When La7O48Sb8Ti8V in P312, no. 149 is calculated with r²SCANh (remark: the magnetic order is undecided), the net spin moment is 0.03 μ_B/atom. When Al3CdCr4Mg4S16 in P2/m, no. 10 is calculated with hybrid DFT (HSE06) (remark: the magnetic order is undecided), the net spin moment is 0.00 μ_B/atom. When palmierite-type Ba3Nb2O8 is calculated with DFT (r2SCAN), the net spin moment is 0.00 μ_B/atom. When Rh3SnSr2 in R-3m, no. 166 is calculated with DFT (r2SCAN), the net spin moment is 0.00 μ_B/atom. We ran r²SCANh on åkermanite-type CoO7Si2Sr2 and found that its net spin moment is 0.00 μ_B/atom. Measurements on it find a saturation moment per atom of 0.2917 μB (single crystal, in a saturating field, 2 K, high-field magnetization up to 32 T). When Mo7SnW24 in Fm-3m, no. 225 is calculated with DFT (PBEsol), the net spin moment is 0.00 μ_B/atom. We ran DFT (r2SCAN) on PdSe3Si in C2/m, no. 12 and found that its net spin moment is 0.00 μ_B/atom. We ran r²SCAN+rVV10 on Ga6LaPd in P4/mmm, no. 123 and found that its net spin moment is 0.00 μ_B/atom. We ran DFT (r2SCAN) on CdCu2S3SeSi in Pmn2_1, no. 31 and found that its net spin moment is 0.00 μ_B/atom. We ran r²SCAN+rVV10 on Na2Mg(SO3)2·2H2O in P-1, no. 2 and found that its net spin moment is 0.00 μ_B/atom. We ran r²SCAN+rVV10 on Sc9Te2 in Cmc21 and found that its net spin moment is 0.01 μ_B/atom. When ClGdO3Ti in C2/m, no. 12 is calculated with r²SCAN+U (remark: the magnetic order is undecided), the net spin moment is 0.00 μ_B/atom. We ran r²SCANh on CuHg2InSe4 in Cm, no. 8 and found that its net spin moment is 0.00 μ_B/atom. When S2Sc2Se in Immm, no. 71 is calculated with DFT (r2SCAN), the net spin moment is 0.00 μ_B/atom. When Al2GeS in I-42d is calculated with HSE06+D3, the net spin moment is 0.00 μ_B/atom. We ran DFT (r2SCAN) on BTa2Zn in P6_3/mmc, no. 194 and found that its net spin moment is 0.00 μ_B/atom.